C8HCsN4O2 (P-1): calculated and measured properties

Volume. Calculations give 14.16 Å³/atom with r2SCAN+rVV10. Experiment gives 14.87 Å³/atom (295 K, diffraction).